Simulation summary

## tetragonal SnHg₂ZnTe₄ (tin mercury zinc telluride) [P4̄m2]
HSE results
volume: 36 Å³/atom

## trigonal SnCdS₂ (tin cadmium sulfide) [P3̄m1]
r²SCAN results
volume: 23 Å³/atom

## tetragonal Ta₄Ru₂NiAl₉ intermetallic [P4mm], under biaxial strain of -3% in the (001) plane
r2SCAN+SOC results
volume: 15 Å³/atom

## tetragonal CrB [I4₁/amd]
GGA-PBEsol results
volume: 8 Å³/atom
expt.: CrB (Cmcm): volume = 8.50 Å³/atom (diffraction)

## monoclinic Li₃MgRu₄Zn₄ intermetallic [Cm]
r²SCAN results
volume: 13 Å³/atom

## tetragonal Nb₅Mo₃ intermetallic [P4/mmm]
r²SCAN results
volume: 17 Å³/atom

## tetragonal Na₂LiPSe₄ [I4̄]
r²SCAN results
volume: 25 Å³/atom

## TiPt2Al4 [R-3m], +0.75% biaxial strain in the (11-20) plane
GGA-PBEsol results
volume: 16 Å³/atom

## hexagonal Ba₃Mg₃In₂Ga intermetallic [P6̄2m], under biaxial strain of +3% in the (112̄0) plane
GGA-PBEsol results
volume: 32 Å³/atom

## trigonal ordered Hf₀.₇₅Ti₀.₂₅P [P3m1]
PET-OMAD-S (machine-learned potential) results
volume: 17 Å³/atom

## orthorhombic ordered InP₀.₆Sb₀.₄ [Imm2], under biaxial strain of +3% in the (001) plane
GGA-PBEsol results
volume: 29 Å³/atom

## cubic Fe₆PtNi intermetallic [Fm3̄m], under biaxial strain of +0.75% in the (110) plane
EAM (force field) results
volume: 12 Å³/atom